Computed values

Ga6Au2Pd in Immm by r²SCAN => width of the hyperbolic region 0.00 eV, interband ε2 averaged over 800–2500 nm 29
ScSrKCl6 in P-31c by r²SCAN+rVV10 => atomic volume 30.1 Å3/atom
Ga5CuPtBa in Imm2 by r²SCAN => unscreened intraband plasma energy 4.81 eV, lowest bare plasma energy over all polarisations 4.06 eV, lowest-energy plasmon 12.70 eV, −Re(ε)/Im(ε) at a wavelength of 633 nm 0.37, αs (opaque sample) 34 %, light transmittance τv of a 10 nm layer 21 %
Y2BaO4 in Fd-3m by r²SCAN => density-of-states mass of conduction electrons 0.48 m0, effective DOS Nc (T = 300 K) 8.4e+18 cm⁻³, energy separation between the two lowest conduction bands 0.44 eV, effective mass of holes 1.6 m0, valence band DOS mass 5.2 m0, Nv at room temperature 3e+20 cm⁻³
K2TeO2F4 in I4/m by r²SCAN => C16 0.0 GPa
Au2Ca3As in P-3m1 by r²SCAN => shortest Ca–Au bond length 3.02 Å, shortest Ca–As bond length 3.08 Å
CuIrYSi2 in I-4m2 by r²SCAN => real part ε1 of the complex permittivity for 633 nm light -3.3, Im(ε) at 633 nm 11
SnPtPd4 in Cmmm by r²SCAN => shear elastic modulus 48.9 GPa, modulus of elasticity 135 GPa, ν 0.38, density 13 g cm⁻³, B 183 GPa, universal anisotropy index A^U 1.3
YAsO3 in P21/m by r²SCAN => oxygen 2p occupation number per atom 4.9, occupied O 2p band center relative to the valence band maximum -3.33 eV
PtMnLi4O6 in C2 by r²SCAN+U => manganese site moment 2.66 Bohr magnetons
Ba2SnTe4 in P21/m by r²SCAN+rVV10 => principal EFG component Vzz at the Sn site 2.37 ×10²¹ V/m², Sn quadrupolar asymmetry parameter ηQ 0.11
FeAu in P4/mmm by r²SCAN => iron site moment 3.21 Bohr magnetons, gold site moment 0.04 Bohr magnetons [experimental value: FeAu (P4/mmm): ordered moment 2.5 μB (film, for Fe); FeAu (alloy, Fm-3m): ordered moment 0.2 μB (for Au, XMCD at the Au L3)]
C13H12N4O2 in P21/m by r²SCAN+rVV10 => nitrogen 2p occupation number per atom 3.4, occupied N 2p band center relative to the valence band maximum -5.02 eV
C4H20FO4P in I41/a by r²SCAN+rVV10 => magnitude of the O quadrupole coupling constant 7.76 MHz, highest-frequency O NQR line 2.11 MHz, principal EFG component Vzz at the F site -4.20 ×10²¹ V/m², F quadrupolar asymmetry parameter ηQ 0.00
Pt2TeSe3 in C2/m by r²SCAN+rVV10 shifted to the HSE06 gap => refractive index at 589 nm nearly parallel to a* 3.14, RI at 589 nm (along b) 4.94, principal refractive index at 589 nm (axis inclined 6° to c) 4.96
C16H13N3O5S in P-1 by r²SCAN+rVV10 => mh* (6° from b) 31 m0
RbAgS2O8 in P-1 by r²SCAN => r²SCAN energy gap without spin-orbit interaction 1.18 eV
SnK2AsH in P21/m by r²SCAN => r²SCAN energy gap without spin-orbit interaction 0.92 eV
InZn3Pd4La2 in P-4m2 by r²SCAN => zinc 3d occupation number per atom 10, centre of gravity of the occupied Zn 3d states with respect to the Fermi energy -7.36 eV, indium 5s occupation number per atom 1.3, centre of gravity of the occupied In 5s states with respect to the Fermi energy -5.77 eV, indium 5p occupation number per atom 2.3, centre of gravity of the occupied In 5p states with respect to the Fermi energy -2.84 eV
K2PtC6N6 in P-31m by r²SCAN => calculated VBM–CBM gap 6.06 eV
CaPt2Al2 in P4/nmm by r²SCAN => plasma frequency 4.08 eV, Fermi velocity vF (rms) 4.87 ×10⁵ m/s, product of electrical resistivity ρ and carrier mean free path λ 15.3 ×10⁻¹⁶ Ω m², plasma frequency along the direction where it is lowest 3.33 eV, max. plasma freq. 4.41 eV, figure of merit ρλ along the optimal transport axis 13.0 ×10⁻¹⁶ Ω m²
C12H14N6O in Cc by r²SCAN+rVV10 => electron effective mass along an axis tilted 3 degrees from [101] 5.7 m0, me* along b 9.2 m0, effective mass of electrons at an angle of 22° to the crystallographic c axis 12 m0
K4PaPu3O12 in I4/mmm by r²SCAN shifted to the HSE06 gap => calculated absorption edge offset above Eg 0.35 eV, direct-transition absorption onset at α = 10 × 10⁴ cm⁻¹ 2.83 eV, direct absorption coefficient at 589 nm 0.00 per μm, photovoltaic efficiency limit of a 0.5 μm film from direct optical transitions 8.7 %
HfCu2Al5 in I4/mmm by r²SCAN => interband imaginary permittivity ε″ at 0.5 eV 52, interband imaginary permittivity ε″ at 0.75 eV 25, interband imaginary permittivity ε″ at 1 eV 34, interband imaginary permittivity ε″ at 1.25 eV 33, interband imaginary permittivity ε″ at 1.5 eV 29, interband imaginary permittivity ε″ at 2 eV 28